Computed values

| Crystal | Symmetry | System | experimental value | Functional | Theoretical band gap [eV] |
|---|---|---|---|---|---|
| monoclinic SnCdO2 | Cm | lattice parameters set to SnGeO2 values | - | PBE0@PBE | 1.89 |
| Zr3S2Se4 | C2/m | - | - | GGA-PBE | 0.20 |
| orthorhombic CdZn2O3 | Imm2 | - | - | GLLB-SC | 1.42 |
| WSiC2 | R3m | - | - | PBE+SOC | 0.00 |
| monoclinic Sn3SeTe2 | C2/m | under uniaxial strain of +1.6% in the [010] direction | - | HSE | 0.00 |
| MgCd | P3m1 | +4.5% biaxial strain in the (0001) plane, other dimensions held | - | WC | 0.00 |
| rhombohedral Li2TaNbO6 | R3 | - | - | GW (G0W0@PBE) | 5.08 |
| rhombohedral InGa3O6 | R3 | - | (In0.25Ga0.75)2O3 (alloy): band gap = 4.55 eV (PLD film) | GGA-PBEsol | 2.10 |
| orthorhombic InAlN2 | Pna2_1 | +2% [010] uniaxial strain, lateral dimensions fixed | Al0.5In0.5N (alloy, wurtzite, P63mc): optical gap = 2.56 eV (film, sputtered on sapphire, degenerate n-type 10^20-10^21 cm-3, Burstein-Moss shifted) | LDA | 1.62 |
| RbKCl2 | P4/mmm | +1% uniaxial strain along [100] | - | HSE | 6.17 |
| trigonal GaAl2As3 | P3m1 | lattice parameters set to GaAl2P3 values | - | PBEsol+D3 | 1.06 |
| monoclinic indium monotelluride (InTe) | C2/m | - | InTe (tetragonal TlSe-type, I4/mcm): band gap = 0.4 eV (77 K, scanning tunnelling spectroscopy) | PBEsol+D3(BJ) | 0.00 |
| trigonal lithium scandate (LiScO2) | P3m1 | lattice parameters set to LiAlO2 values | - | PBEsol0 | 5.19 |
| monoclinic zirconium silicate (ZrSiO4) | P2/c | - | ZrSiO4 (I41/amd): band gap = 7.1 eV (estimate from synchrotron-excited luminescence spectra) | LDA+U | 3.28 |
| γ-tin nitride | - | - | band gap = 1.6 eV (powder, soft X-ray absorption and emission spectroscopy) | GGA-PBE | 0.24 |
| trigonal InGa2Bi3 | P3m1 | +1.6% (0001) biaxial strain, out-of-plane dimension fixed | - | PBEsol+D3 | 0.00 |